First-principles data

CaHfN2 [#129] by DFT (PBEsol) -> average ε∞ 6.770, mean long-wavelength refractive index 2.602
NbTa2W5 [Pm] by PBEsol+DMFT -> theoretical Eg 0.0 eV
elpasolite CrCs2F6K by HSE06 hybrid DFT -> highest spin moment of any atom 2.862 μB
AlCs2GaS4 [#5] by DFT-LDA -> formation enthalpy -1.3 eV per atom
cotunnite-type cadmium fluoride, +1% equibiaxial strain in (010) by SevenNet-l3i5+D3(BJ) (machine-learned potential) -> volume 13 Å3/atom [lab value: unstrained CdF2 (Fm-3m): volume 13.03 Å³/atom (diffraction)]
TaVSn2Se8 [P-1] by r2SCAN+rVV10 -> a 7.122 angstrom, cell parameter along the b axis 7.153 angstrom, lattice parameter c 7.335 angstrom, ρ_calc 6.217 g cm⁻³, ⟨dNN⟩ 2.592 angstrom
Cl4La3NdTe4 [#2] by DFT (PBEsol) (remark: doubtful: the gap is so narrow that the bands may be crossed or inverted) -> theoretical Eg 0.1 eV
Ni2NpSi2 [#139], +1.5% equibiaxial strain in (110) by HSE06 hybrid DFT -> theoretical Eg 0.0 eV
epsilon-Fe3Ge, under biaxial strain of -3.6% in the (0001) plane, other dimensions fixed by PBEsol+DMFT -> max. long-lived d moment (PM state) 1.083 μB, largest equal-time local magnetic moment of any d shell 1.988 μB, mass enhancement factor 2.756
C4H12Br4FeP [#216], at 1 GPa by r2SCAN meta-GGA -> highest spin moment of any atom 3.825 μB
Ba3CaO4 [Cmmm] by TPSS -> harmonic mean of the directional hole effective masses 0.939 mₑ
In4SSe2Te [#156] by SevenNet-l3i5+D3(BJ) (machine-learned potential) -> bulk modulus 26 GPa